Hf2RuPt (space group Fm-3m) / r²SCAN / density ρ 15.44 g/cm³ / energy above the convex hull of competing phases 206 meV per atom / crystal binding energy relative to isolated atoms 7.01 eV per atom / Fermi-level density of states 0.78 per eV per atom
SnSe₂ (space group P3̄m1, trigonal) / GGA-PBE / formation enthalpy -0.3 eV per atom; vs measured: formation enthalpy = -124.7 kJ/mol (298 K)
WOsPt (space group Pnma, orthorhombic), wavelength: 633, thickness: 10 / r²SCAN, from the optical spectrum / ħω_p (Drude) 2.92 eV
RuTe2 (space group Pa-3) / r²SCAN+rVV10 / density ρ 8.96 g/cm³ / energy above the convex hull of competing phases -411 meV per atom / crystal binding energy relative to isolated atoms 4.31 eV per atom; vs measured: density = 9.066 g/cm³ (pyrite)
Nb9Ru7 (space group Pm-3m) / GGA-PBE / volume 16 Å³ per atom
Lu2HfH2O4 (space group P42/nmc) / HSE06 / computed E_g^dir 4.16 eV
Pb₅S₄Br₂ (space group C2/m, monoclinic) / r²SCAN+rVV10 / computed band-gap energy 1.2 eV
FeF₂ (space group C2/m, monoclinic) / r²SCAN+U (remark: the magnetic order is undecided) / maximum local moment m_max 3.51 μ_B / magnetization 1.22 T / energy change from FM to the most stable non-FM ordering -0.2 meV per magnetic atom; vs measured: FeF2 (amorphous): saturation moment per atom = 1.3 μB (film, approximate; saturated at high field, below 21 K, magnetization); FeF2 (rutile, P42/mnm): ordered moment = 3.93 μB (single crystal, for Fe, high-energy nonresonant magnetic x-ray diffraction)
BaFe₂O₄ (space group P6₃22, hexagonal) / r²SCAN+rVV10 / magnetization M 0.0 Bohr magnetons per atom
Mn₂SnBr₆ (space group Pnnm, orthorhombic) / r²SCAN+U+rVV10 / largest altermagnetic splitting between spin-up and spin-down bands 0.22 eV / average AM spin splitting 0.039 eV / stabilization energy of the best altermagnetic state over the best non-altermagnetic state 0.8 meV per magnetic atom
ThRhH₅ (space group P2₁, monoclinic) / r²SCAN / computed E_g^dir 1.98 eV
Re4OsAl3 (space group P4/mmm) / r²SCAN / formation enthalpy -0.3 eV per atom
ordered BSe₀.₂S₀.₈ (space group R3̄m, rhombohedral) / r²SCAN / volume 15 Å³ per atom
CsPdF5 (space group P1), no spin / r²SCAN+rVV10 / G 9 GPa / E-modulus 23 GPa
B2 KF / r²SCAN / volume 16 Å³ per atom; vs measured: KF (Fm-3m): volume = 19.11 Å³/atom (diffraction)
otavite (CdCO₃) / r²SCAN+rVV10 / G 37 GPa / E-modulus 99 GPa
rhombohedral AgBiSe2 (space group R-3m) / r²SCAN+rVV10 / formation enthalpy -0.3 eV per atom; vs measured: AgBiSe2 (P-3m1): formation enthalpy = -94.1 kJ/mol (298 K, EMF)
KNi₅AlAs₂ (space group P4/mmm, tetragonal) / r²SCAN / compression modulus 70 GPa
BaZnBiAs (space group I4/mmm, tetragonal) / r²SCAN / computed band-gap energy 0.0 eV
Ca₃Cr₂O₆ (space group C2/m, monoclinic) / r²SCAN+U / formation enthalpy -2.8 eV per atom
Li3Fe2O5 (space group C2/m) / r²SCAN+U / computed E_g^dir 0.52 eV
SmYSb (space group I4/mmm, tetragonal) / the Hubbard-I limit (on PBEsol, with multiplets scaled to measurement) / E(empty 4f) − E_F 0.47 eV / mean lanthanide oxidation state in the Hubbard-I limit 3
CrSi₂ (space group Cccm, orthorhombic), NM calculation / r²SCAN / volume 12 Å³ per atom; vs measured: CrSi2 (P6422): volume = 12.02 Å³/atom (diffraction)
okayamalite (Ca₂SiB₂O₇) / HSE06 / computed band-gap energy 7.7 eV